DFT results

orthorhombic Gd2Te3 (No. 62), (100) facet, film 11.9 angstroms in thickness by HISS -> calculated energy gap 1.17 eV
Ag2HgSnS3Te (Cm), (010) surface, 16.3 Å film by hybrid DFT (HSE06) -> calculated energy gap 1.50 eV
Ti3W2Zn (P4/mmm) by hybrid DFT (HSE06) -> calculated energy gap 0.00 eV
tetragonal MgZr3N4 (No. 139), (100) facet, film 4.5 angstroms in thickness by HISS -> calculated energy gap 0.00 eV
K5AuI4 (I4/mmm), (001) surface, 17.3 Å film by HSEsol -> calculated energy gap 3.42 eV
orthorhombic OsSi2 (No. 64), (001) facet, film 10.3 angstroms in thickness by r²SCAN+rVV10 -> calculated energy gap 0.00 eV [experimental value: bulk OsSi2 (Cmce): band gap 1.4 eV (approximate, from intrinsic conduction, high-temperature resistivity)]
monoclinic TiCo2NiSi2 (No. 11) by hybrid DFT (HSE06) -> calculated energy gap 0.00 eV
Co4PdNi (Amm2), (010) surface, 6.4 Å film by DFT (PBEsol) -> calculated energy gap 0.00 eV
RuRhAlSi (F-43m), (110) surface, 10.4 Å film by r²SCAN+D3(BJ) -> calculated energy gap 0.00 eV
Ni3Au2CuSn6 (P-31m), (10-10) surface, 12.2 Å film by hybrid DFT (HSE06) -> calculated energy gap 0.00 eV
tetragonal Sr2Ca2SbBiO (No. 107), (100) facet, film 11.9 angstroms in thickness by r²SCAN+rVV10 -> calculated energy gap 0.00 eV
Zr2TiC2 (C2/m), (010) surface, 7.0 Å film by hybrid DFT (HSE06) -> calculated energy gap 0.00 eV
Al2GaPAs2 (Imm2) by HSE06@PBE -> calculated energy gap 2.12 eV
rhombohedral TiAl (No. 166), (10-11) facet, film 10.0 angstroms in thickness by hybrid DFT (HSE06) -> calculated energy gap 0.00 eV [experimental value: bulk TiAl (phase not stated): band gap 0 eV (metallic, no gap)]
rhombohedral Cd2AlIn3O8 (No. 166) by sX-LDA -> calculated energy gap 2.52 eV
tetragonal Ta2S (No. 129), freestanding sheet, 1-layer slab by rVV10 -> calculated energy gap 0.00 eV
monoclinic PdCu4 (No. 12), (010) facet, film 7.3 angstroms in thickness by mBEEF -> calculated energy gap 0.00 eV
tetragonal RbAgC2 (No. 123), (110) facet, film 9.5 angstroms in thickness by hybrid DFT (HSE06) -> calculated energy gap 3.60 eV
monoclinic Au5Cu2 (No. 15), (110) facet, film 8.9 angstroms in thickness by r²SCAN+SOC -> calculated energy gap 0.00 eV
orthorhombic MgScNi (No. 63), (001) facet, film 7.5 angstroms in thickness by hybrid DFT (HSE06) -> calculated energy gap 0.00 eV
hexagonal Y3FeAl3Sn2 (No. 189) by DFT (r2SCAN) -> calculated energy gap 0.00 eV
V3Rh7, film, in (100) orientation,, ~13 Å slab cut parallel to the {110} planes of the cubic parent structure by hybrid DFT (HSE06) -> calculated energy gap 0.00 eV
rhombohedral CoNiCu2 (No. 160), (11-20) facet, film 7.4 angstroms in thickness by hybrid DFT (HSE06) -> calculated energy gap 0.00 eV
TlInF3 (I4/mmm), (100) surface, 8.6 Å film by DFT (r2SCAN) -> calculated energy gap 2.87 eV
tetragonal Zn2In3 (No. 127), (100) facet, film 10.8 angstroms in thickness by HISS -> calculated energy gap 0.00 eV
hexagonal Y2Rh3Si (No. 194) by SG4 -> calculated energy gap 0.00 eV
tetragonal GdOs2Si2 (No. 139), (100) facet, film 8.3 angstroms in thickness by hybrid DFT (HSE06) -> calculated energy gap 0.00 eV
hexagonal YIr3Al2 (No. 191) by hybrid DFT (HSE06) -> calculated energy gap 0.00 eV
tetragonal MnN (No. 87), (110) facet, film 10.5 angstroms in thickness by hybrid DFT (HSE06) -> calculated energy gap 0.00 eV
Cu2SiS3 (Fdd2), (010) surface, 16.5 Å film by hybrid DFT (HSE06) -> calculated energy gap 2.02 eV [experimental value: bulk Cu2SiS3 (Cc): band gap 2.56 eV (powder)]
BaMg5Pt2 (Immm), (010) surface, 12.2 Å film by HISS -> calculated energy gap 0.00 eV
Ga4NP2As (P3m1), (11-20) surface, 3.7 Å film by hybrid DFT (HSE06) -> calculated energy gap 3.14 eV